Simulation summary

La2Cu2Ga (space group C2/m, #12), Ga_Cu× center, 35-atom host supercell by WC -> mean density of states in a window of roughly ±0.4 eV centred on E_F 0.887 states/eV per atom
WRuNi2 (space group I-4m2, #119), Fe_Ru center, 1/8 substitution by r2SCAN+rVV10 -> mean density of states in a window of roughly ±0.4 eV centred on E_F 0.896 states/eV per atom, spin polarization ratio near the Fermi energy -7.56 %, net spin magnetisation per cell 2.586 μB, largest on-site spin moment 2.589 μB
Ti3NbAl2N2 (space group P3m1, #156) by DFT-r2SCAN -> mean density of states in a window of roughly ±0.4 eV centred on E_F 0.416 states/eV per atom
Ca2MgCu2 (space group P-3m1, #164), H_i× center, 30-atom host supercell by DFT-HSE06 -> mean density of states in a window of roughly ±0.4 eV centred on E_F 0.536 states/eV per atom
Y2Ni3IrGe4 (space group P-4m2, #115), V_Ni× center (4-fold site), 30-atom host supercell by DFT-r2SCAN -> mean density of states in a window of roughly ±0.4 eV centred on E_F 0.441 states/eV per atom
LaNiRhSn2 (space group P4/nmm, #129), V_Rh× center, 30-atom host supercell by HISS -> mean density of states in a window of roughly ±0.4 eV centred on E_F 0.383 states/eV per atom
Ti3Ag3S8 (space group R-3m, #166) by TASK -> mean density of states in a window of roughly ±0.4 eV centred on E_F 0.284 states/eV per atom
VCoPtPd (space group I-4m2), Ir substituting for Co, 1 in 8 by r2SCAN+rVV10 (remark: doubtful) -> mean density of states in a window of roughly ±0.4 eV centred on E_F 0.685 states/eV per atom, spin polarization ratio near the Fermi energy -51.34 %, net spin magnetisation per cell 2.254 μB, largest on-site spin moment 1.912 μB
9R-barium ruthenium trioxide (space group R-3m, #166), La_Ba center (site 2 of 2), 1/6 substitution by HISS (remark: doubtful: the run may have ended in a false, metastable or unconverged electronic or spin state) -> mean density of states in a window of roughly ±0.4 eV centred on E_F 0.117 states/eV per atom
CrPt3 (space group P6_3/mmc, #194) by r2SCAN+rVV10 -> mean density of states in a window of roughly ±0.4 eV centred on E_F 1.067 states/eV per atom, spin polarization ratio near the Fermi energy 48.24 %, largest on-site spin moment 3.156 μB [experimental value: CrPt3 (Pm-3m): ordered moment = 2.88 μB (for Cr, polarized neutron diffraction)]
Rh8Al (space group I4/mmm, #139), B_i× center, 27-atom host supercell by DFT-HSE06 -> mean density of states in a window of roughly ±0.4 eV centred on E_F 0.897 states/eV per atom
K3Mn2O8 (space group R-3m, #166), V_K× center (6-fold site), 26-atom host supercell by DFT (LDA) -> mean density of states in a window of roughly ±0.4 eV centred on E_F 0.434 states/eV per atom, spin polarization ratio near the Fermi energy 23.76 %, net spin magnetisation per cell 0.952 μB, largest on-site spin moment 0.322 μB
FeInGaO4 (space group Imma, #74), V_Ga× center, 28-atom host supercell by DFT-r2SCAN -> mean density of states in a window of roughly ±0.4 eV centred on E_F 0.198 states/eV per atom, spin polarization ratio near the Fermi energy -99.12 %, net spin magnetisation per cell 19 μB, largest on-site spin moment 3.951 μB
MnFe3 (space group P4/mmm), Cr substituting for Mn, 12.5% Cr by DFT-PBEsol (remark: doubtful) -> mean density of states in a window of roughly ±0.4 eV centred on E_F 1.054 states/eV per atom, spin polarization ratio near the Fermi energy 38.01 %, net spin magnetisation per cell 56.31 μB, largest on-site spin moment 2.366 μB
Zr2Si2TeSe (space group P4mm), S substituting for Se, 12.5% S by DFT-PBEsol -> mean density of states in a window of roughly ±0.4 eV centred on E_F 0.182 states/eV per atom
FeB (space group Pnma) by OFR2 -> mean density of states in a window of roughly ±0.4 eV centred on E_F 0.733 states/eV per atom, spin polarization ratio near the Fermi energy -61.03 %, largest on-site spin moment 1.233 μB [experimental value: ordered moment = 1.1 μB (for Fe, 4 K, magnetisation)]